Simulation summary

A slab cut parallel to the (001) plane of CoPt (film thickness ca. 9 Å, Miller–Bravais indices {10-10} in the underlying hexagonal lattice) was studied in DFT (PBEsol), where its net moment equals 1.24 μB per atom.
The (11-20) facet of rhombohedral In2CO in #160 (7.4 Å thick film) was studied in WC, where its electron affinity equals 4.65 eV.
Within MACE-MPA-0 (machine-learned potential), the (10-11) facet of rhombohedral AlCu in #166 (9.6 Å thick film) is found to have a surface energy of 0.93 J/m².
A phosphorus-for-sulfur substitution (next to 3 W) in hexagonal WVS4 in #187 (x_P = 25%) was studied in DFT-LDA, where its density of states within about 0.4 eV of the Fermi level equals 0.670 states/eV per atom, its spin polarisation near the Fermi level equals -5.82 %, its net spin moment of the cell equals 0.589 μB and its largest spin moment on one atom equals 0.614 μB.
HfZrN2 in Pmmn was studied in PET-OMat-S (machine-learned potential), where its lowest optical phonon at the zone centre (negative if imaginary) equals 128.3 cm⁻¹.
The (11-20) surface of ZnSiPAs in R3m (9.7 Å film) was studied in SevenNet-l3i5 (machine-learned potential), where its surface energy equals 0.33 J/m².
monoclinic Ta2Nb2P3N in #5 was studied in PET-MAD-S 1.6 (machine-learned potential), where its shear modulus (Hill average) equals 129.0 GPa, its Young's modulus (Hill average) equals 319.5 GPa, its highest zone-centre vibration of the computed cell equals 484.6 cm⁻¹, its energy of mixing from TaNbP2 and TaNbN2 in the Imm2 structure equals 218.8 meV/atom, its Poisson's ratio (Hill average) equals 0.238 and its longitudinal speed of sound in a polycrystal equals 6.364 km/s.
chalcopyrite-type ZnSnP2 was studied in HSE06 hybrid DFT, where its theoretical widest gap near the Fermi level equals 1.747 eV and its theoretical gap between filled and empty levels equals 1.747 eV. Experimentally, it has a band gap of 1.64 eV (chalcopyrite, photoelectrochemical measurement).